Nb2O5 (diniobium pentoxide) (space group Cmmm, No. 65)
functional: HSE06@PBE
theoretical Eg^dir: 4.071 eV
experiment: Nb2O5 (orthorhombic T-phase, Pbam): band gap 3.42 eV (powder, UV-vis spectroscopy)

ScAlO3 (space group R3c), +2.4% uniaxial strain along [11-20]
functional: MACE-MPA-0 (machine-learned potential)
E_strain: 5.064 meV atom⁻¹
uniaxial tensile stress (negative in compression): 6.800 GPa

CsCu2Br3 (space group Cmcm, No. 63)
functional: DFT-PBEsol
ΔEf: -0.91 eV atom⁻¹

Co3S4 (space group Fd-3m), +0.75% biaxial strain in the (001) plane
functional: DFT-PBEsol
atomic volume: 13.8 Å³/atom
experiment: unstrained Co3S4 (Fd-3m): volume 14.91 Å³/atom (diffraction)